Computed values

ZrTi2Co6Sn3 (Immm)
functional: r²SCAN
average volume per atom: 14.4 Å3/atom

Pb6SiO8 (F-43m)
functional: GGA-PBEsol
m_h* (harmonic average over directions): 2.087 mₑ
G_H: 21.26 GPa
VRH Young's modulus: 53.25 GPa
c11: 55.69 GPa
c12: 25.89 GPa
c44: 26.98 GPa

Ba2YPdO6 (Fm-3m)
functional: GGA-PBEsol
VRH Poisson's ratio: 0.283
longitudinal acoustic velocity (polycrystalline average): 6.013 km/s
speed of sound (shear waves, polycrystal): 3.307 km/s
θ_D^el: 452.9 K

Sr4PbS5 (I4/m)
functional: GGA-PBEsol
c13: 18.53 GPa
c33: 128.1 GPa
c44: 23.10 GPa
VRH Poisson's ratio: 0.250
longitudinal acoustic velocity (polycrystalline average): 4.671 km/s
speed of sound (shear waves, polycrystal): 2.696 km/s

ZrTa2Ru (P4mm)
functional: r²SCAN
resistivity ρ at 300 K: 17.7 μΩ cm

ZrTiLiIn (P4mm)
functional: GGA-PBEsol
remark: doubtful
Fermi velocity averaged over the Fermi surface: 2.242 10⁵ m/s

LiCaIrH6 (F-43m)
functional: r²SCAN
static dielectric constant ε_0: 12.3

Sn2S3Te (P3m1), on the lattice of Zr2S3Te
functional: r²SCAN+rVV10
density of states within about 0.2 eV of the Fermi energy: 0.212 states/eV per atom

OsNi5 (Cmmm)
functional: GGA-PBEsol
bulk modulus: 262 GPa

Y3SeS2 (P-3m1)
functional: PET-OMAD-S (machine-learned potential)
bulk modulus: 91 GPa

CaAu2In (P4/mmm)
functional: DFT-LDA
formation enthalpy: -0.56 eV atom⁻¹

tetragonal zircon BiVO4 (I41/amd)
functional: HSE
calculated minimum direct energy gap: 3.721 eV

K6F4BrCl (C2/m)
functional: r²SCAN
effective mass of electrons: 0.50 mₑ

K2NaAgF6 (Fm-3m), on the lattice of K2NaCuF6
functional: SCAN
remark: doubtful: a missing or small moment may come from starting with too little spin, or none
density of states within about 0.2 eV of the Fermi energy: 0.883 states/eV per atom

RbIrS2 (R-3m)
functional: MACE-MPA-0+D3(BJ) (machine-learned potential)
G_H: 36.41 GPa
VRH Young's modulus: 93.33 GPa
c11: 153.5 GPa
c12: 42.98 GPa
c13: 41.71 GPa
c33: 96.65 GPa

AlGaSe2 (Cm)
functional: DFT-LDA
formation enthalpy: -0.64 eV atom⁻¹

CaGaAlSe2S2 (P21), -1.6% biaxial strain in the (010) plane
functional: r²SCAN
average volume per atom: 23.9 Å3/atom

Cu3Au-type NbIr3, +2% uniaxial strain along [111]
functional: r²SCAN
calculated bandgap energy: 0.00 eV

SrYInSnO6 (R3)
functional: HSE
effective mass of electrons: 0.34 mₑ

CaVZnF6 (P312), +1.2% biaxial strain in the (0001) plane
functional: MACE-MPA-0 (machine-learned potential)
remark: without LO-TO splitting
highest optical phonon frequency at Γ: 416 cm^-1

RaSr2Se3 (P-3m1), +2% biaxial strain in the (11-20) plane
functional: GGA-PBEsol
E_strained − E_unstrained: 6.354 meV per atom
mean in-plane stress (negative in compression): 1.528 GPa

scheelite-type ScVO4 (I41/a), +1.5% biaxial strain in the (001) plane, other dimensions held
functional: SG4
calculated minimum direct energy gap: 2.350 eV
experiment: unstrained ScVO4 (I41/amd): optical gap = 3.49 eV (77 K, lowest band of the luminescence excitation spectrum)

ordered In0.4Al0.6N (I-4m2), on the lattice of In2Ga3N5
functional: r²SCAN0
calculated bandgap energy: 3.01 eV

Tl2PdHgI6 (C2/m)
functional: SevenNet-l3i5 (machine-learned potential)
bulk modulus: 7 GPa